Simulation summary

* CdCl2-type nickel(II) iodide: PBE+U spin contribution to the Ni magnetic moment 1.56 μ_B [experimental value: ordered moment = 1.6 μB (for Ni, 4.2 K, neutron diffraction)]
* trinickel tetrasulfide (Ni3S4) (Fd-3m): revTPSS spin contribution to the Ni magnetic moment 0.00 μ_B
* nickel(II) sulfate (NiSO4) (Cmcm): rev-vdW-DF2 spin contribution to the Ni magnetic moment 1.57 μ_B [experimental value: ordered moment = 2.1 μB (orthorhombic, for Ni, 4.2 K)]
* alpha-nickel monosulfide (P63/mmc): optB86b-vdW spin contribution to the Ni magnetic moment 0.00 μ_B [experimental value: ordered moment = 1.5 μB (B8 (NiAs type), for Ni, at 0 K)]
* Heusler Ni2TiIn: rev-vdW-DF2 spin contribution to the Ni magnetic moment 0.00 μ_B, spin contribution to the Ti magnetic moment 0.00 μ_B
* Ni2VGa (Fm-3m): r²SCAN-L spin contribution to the Ni magnetic moment 0.00 μ_B, spin contribution to the V magnetic moment 0.00 μ_B
* gamma-nickel(II) orthosilicate: PBE spin contribution to the Ni magnetic moment 1.56 μ_B [experimental value: Ni2SiO4 (Pnma): ordered moment = 2.08 μB (for Ni, the larger of two sites' moments, at 2 K, by neutron diffraction, on a powder)]
* kagome-staircase nickel orthovanadate: BEEF-vdW spin contribution to the Ni magnetic moment 1.52 μ_B [experimental value: ordered moment = 2.4 μB (single crystal, for Ni, 0.1 K, single-crystal neutron diffraction)]